Computed values

AM05 predicts that YIn4N5 (I4/mmm) has a volume of 13.2 Å³ per atom. DFT-PBEsol predicts that PbSi7C4Ge4 (P3m1) (at 2.5 GPa) has a volume of 15.1 Å³ per atom. DFT-PBE predicts that W2GeSi3 (Amm2) has a volume of 14.1 Å³ per atom. DFT-r2SCAN predicts that wurtzite ZnTe has a volume of 28.4 Å³ per atom. In the lab, it shows a volume of 27.59 Å³/atom (diffraction). DFT-PBEsol predicts that rutile TiO2 (P4_2/mnm) (+0.75% uniaxial strain along [001]) has a volume of 10.3 Å³ per atom. In experiments on unstrained TiO2 (P42/mnm), the volume is 10.39 Å³/atom (300 K, diffraction). DFT (LDA) predicts that La2YAlO6 (C2/m) has a volume of 12.6 Å³ per atom. PET-MAD-S 1.6 (machine-learned potential) gives GeSi3 (P-4m2) a volume of 20.8 Å³ per atom. SevenNet-0+D3(BJ) (machine-learned potential) predicts that 3R-GaSe has a volume of 24.8 Å³ per atom. Measurements on GaSe (P63/mmc) find a volume of 24.24 Å³/atom (diffraction). MACE-MPA-0 (machine-learned potential) predicts that Rh2Bi (Fm-3m) has a volume of 19.8 Å³ per atom. DFT-r2SCAN predicts that Sc2AlP3 (P-6m2) (at 10 GPa) has a volume of 16.8 Å³ per atom. Tersoff (force field) predicts that 24R-SiC (-3% biaxial strain in the (0001) plane) has a volume of 9.8 Å³ per atom. As measured, unstrained SiC (24-layer polytype, R3m) has a volume of 10.37 Å³/atom (diffraction). PW91 gives MgCdZn2O4 (Cm) (+1.5% uniaxial strain along [010]) a volume of 13.4 Å³ per atom. r2SCAN+rVV10 gives WMoS4 (Pmma) (at 3 GPa) a volume of 17.2 Å³ per atom. PET-MAD-S 1.6 (machine-learned potential) gives InGaScAlO6 (Cm) (at 5 GPa) a volume of 11.4 Å³ per atom. EAM (force field) gives NiAgCu2 (I-4m2) (+1.2% uniaxial strain along [110]) a volume of 13.3 Å³ per atom. DFT-r2SCAN predicts that ZrNb2N3 (Immm) (-2% biaxial strain in the (001) plane) has a volume of 11.0 Å³ per atom. EAM (force field) gives 4H hexagonal Ag (started as P63/mmc) a volume of 17.2 Å³ per atom. Experimentally, it has a volume of 18.04 Å³/atom (diffraction). DFT (LDA) predicts that Hf2CN (R-3m) (+1% uniaxial strain along [0001]) has a volume of 11.7 Å³ per atom. PBE+U predicts that LiCu2VF7 (C2/c) has a volume of 13.1 Å³ per atom. MACE-MPA-0 (machine-learned potential) gives La3Al3N2O6 (Cm) (-1.5% uniaxial strain along [010]) a volume of 15.3 Å³ per atom. MACE-MPA-0 (machine-learned potential) gives SrAg4PbO4 (C2) (+1.5% biaxial strain in the (010) plane) a volume of 19.2 Å³ per atom. revPBE predicts that SnGe4Te5 (R3m) has a volume of 30.9 Å³ per atom. vdW-DF predicts that PdNiSn2 (Pmn2_1) has a volume of 20.0 Å³ per atom. DFT-PBEsol gives La2GaAlSe6 (P4/mmm) a volume of 23.6 Å³ per atom.